Calculated properties

GW (G₀W₀@r2SCAN) run on BeHg3S4 (I-42m), -1% biaxial strain in the (001) plane finished: calculated band gap = 1.3 eV
rVV10 run on Hf3PtS3Se5 (P3m1), +2% (0001) biaxial strain finished: calculated band gap = 0.2 eV
optB88-vdW run on RhCu4 (I4/m) finished: calculated band gap = 0.0 eV
DFT-HSE06 run on HgTl2Cl2 (I4/mmm) finished: calculated band gap = 3.0 eV
AK13 run on CdGeTeO6 (P312) finished: calculated band gap = 3.1 eV
PBE0 run on Zr2TiPt3GeSi2 (Imm2), +2.25% shear strain between [010] and [001] finished: calculated band gap = 2.3 eV
DD-r2SCANH run on HfW2O8 (hafnium tungstate) (P-3m1) finished: calculated band gap = 6.8 eV
DFT-r2SCAN run on Na2Ca2SbBi (P4mm) finished: calculated band gap = 1.2 eV
HSE12 run on Ba3Ti2S7 (I4/mmm) finished: calculated band gap = 0.8 eV
DFT-PBEsol run on SrS3 (Aea2), on the lattice of BaS3 finished: calculated band gap = 1.0 eV
DFT-HSE06 run on BeZn3Te4 (I-42m), -2% (001) biaxial strain finished: calculated band gap = 2.7 eV
DFT-HSE06 run on SrAl3Si (I4mm) finished: calculated band gap = 0.0 eV
DFT-HSE06 run on Ta2V2W3 (R-3m) finished: calculated band gap = 0.0 eV
DD-r2SCANH run on RbAuSeS (Pmc21) finished: calculated band gap = 2.2 eV
DFT-HSE06 run on LaZrSbO6 (P312) finished: calculated band gap = 5.1 eV
DFT-HSE06 run on BaHfN2 (P4/nmm) finished: calculated band gap = 2.3 eV [lab value: band gap 2.17 eV (polycrystal, optical absorption edge)]